DFT results

Task: estimate the GGA-PBEsol result for cubic RhPtNiGa (F-43m) ((110) in-plane biaxial strain of +1.5%).
Answer: net moment 0.23 μB/atom

Task: estimate the r²SCAN+rVV10 result for orthorhombic CrTiF5 (Immm).
Answer: net moment 0.71 μB/atom
Experimentally, CrTiF5 (C2/c) has a saturation moment per atom of 0.254 μB (spontaneous, extrapolated to 0 K).

Task: estimate the GGA-PBEsol result for orthorhombic Fe2PtNi5 (Cmmm) (+1.5% equibiaxial strain in (001), other strain components zero).
Answer: net moment 1.19 μB/atom

Task: estimate the DFT-LDA result for orthorhombic FeNi2B (Pnma) ((001) in-plane biaxial strain of +0.5%).
Answer: net moment 0.66 μB/atom

Task: estimate the HSE result for ThMn2Si2 (I4/mmm) (spins up-up-down).
Answer: net moment 0.29 μB/atom

Task: estimate the r²SCAN+rVV10 result for rhombohedral CrP2Se6 (R3) (+3% equibiaxial strain in (0001), other strain components zero).
Answer: net moment 0.22 μB/atom

Q: What does r²SCAN give for tetragonal MnAlSn (P4/nmm)?
A: The net moment is 0.80 μB/atom.

Q: What does r²SCAN give for VAu4 (I4/m) (spins up-up-down)?
A: The net moment is 0.16 μB/atom.
Measurements on VAu4 (I4/m) find a saturation moment per atom of 0.2 μB (0 K, approximate value, ordered alloy).

Task: estimate the v2-sregTM result for orthorhombic MnSnPb (Ima2).
Answer: net moment 0.87 μB/atom

Q: What does r²SCAN give for orthorhombic MnW5 (Cmmm) (ferromagnetic)?
A: The net moment is 0.34 μB/atom.

Task: estimate the r²SCAN result for MnCu2Ga (Fm-3m) (started as Fm-3m).
Answer: net moment 0.97 μB/atom

Q: What does DFT-LDA give for AgMnTe2 (Cm)?
A: The net moment is 0.00 μB/atom.

Q: What does HSE give for tetragonal U4Te3O4 (I4/mmm) (+4.5% strain along [001], no Poisson relaxation)?
A: The net moment is 0.91 μB/atom.

Q: What does HSE give for trigonal LaIrCoO6 (P312) (P = 4 GPa)?
A: The net moment is 0.33 μB/atom.

Q: What does LDA (VWN) give for cubic TaRuCoGa (F-43m) ((111) in-plane biaxial strain of -2%)?
A: The net moment is 0.16 μB/atom.

Q: What does r²SCAN give for trigonal RhCo5Ni4 (P3m1)?
A: The net moment is 1.27 μB/atom.

Q: What does HISS give for tetragonal CoCu4Ag4 (I4/mmm) (remark: not the ground state)?
A: The net moment is 0.22 μB/atom.

Task: estimate the DFT-LDA result for orthorhombic Fe2AlB2 (Cmmm) ((001) in-plane biaxial strain of +2.4%).
Answer: net moment 0.29 μB/atom
Measurements on unstrained Fe2AlB2 (orthorhombic Fe2AlB2 type, Cmmm) find a saturation moment per atom of 0.5 μB (powder, SQUID magnetometry).

Task: estimate the GGA-PBEsol result for orthorhombic UAs2 (Pnma).
Answer: net moment 0.65 μB/atom

Task: estimate the r²SCAN+D3(BJ) result for trigonal Ti2V2SSe7 (P3m1).
Answer: net moment 0.16 μB/atom

Task: estimate the DFT-LDA result for CrS (P63/mmc) (+1.2% biaxial strain in the (0001) plane).
Answer: net moment 0.00 μB/atom

Q: What does GGA-PBEsol give for rhombohedral LiLa2FeO6 (R-3) (+1.5% strain along [0001], no Poisson relaxation) (remark: not the ground state)?
A: The net moment is 0.30 μB/atom.

Task: estimate the HISS result for cubic MnPd2In (Fm-3m) ((001) in-plane biaxial strain of +1%).
Answer: net moment 1.18 μB/atom

Task: estimate the GGA-PBEsol result for tetragonal SrFe2Se4 (I4/m).
Answer: net moment 0.15 μB/atom

Q: What does GGA-PBEsol give for orthorhombic Mn4FeNi3 (Pmmm) (+1% uniaxial deformation along [010])?
A: The net moment is 2.06 μB/atom.

Task: estimate the GGA-PBEsol result for CoNi4 (R-3m) (+2.4% uniaxial strain along [0001], other dimensions held).
Answer: net moment 0.84 μB/atom

Task: estimate the r²SCAN result for hexagonal CsGdS2 (P63/mmc).
Answer: net moment 1.75 μB/atom

Task: estimate the r²SCAN result for orthorhombic Nb3VO8 (Pmmm).
Answer: net moment 0.27 μB/atom

Q: What does MS2 give for trigonal Fe2Pt7 (P-31m)?
A: The net moment is 0.97 μB/atom.

Task: estimate the GGA-PBEsol result for rhombohedral EuHg (R-3m).
Answer: net moment 3.67 μB/atom

Task: estimate the AM05 result for tetragonal Re3FeCo4 (I4/mmm).
Answer: net moment 0.00 μB/atom

Q: What does r²SCAN give for Co5PtCu (I4mm) (+1.5% shear strain between [110] and [001])?
A: The net moment is 1.39 μB/atom.